Computed values

According to LDA, monoclinic Mg₃GeO₄ [Cm, monoclinic] (remark: doubtful: it includes the strain energy of another functional's geometry) has a heat of formation of -2.3 eV atom⁻¹.

At the PET-OMat-S (machine-learned potential) level, InGa5P3Sb3 [Cm] shows a θ_D from the mean sound velocity of 287.3 K.

According to PBE0@PBE, rhombohedral ordered Mg₀.₅Zn₀.₅O [R3m, rhombohedral] (-2.4% equibiaxial strain in (0001)) has a computed lowest direct bandgap of 4.237 eV. Experiment gives Mg0.5Zn0.5O (alloy, P63mc) a band gap of 4.5 eV (film).

According to PBEsol, TiO2-II [Pbcn] has a bulk elastic modulus of 223 GPa. Experiment gives it a bulk modulus of 206 GPa (quasi-hydrostatic compression in a laser-heated diamond anvil cell).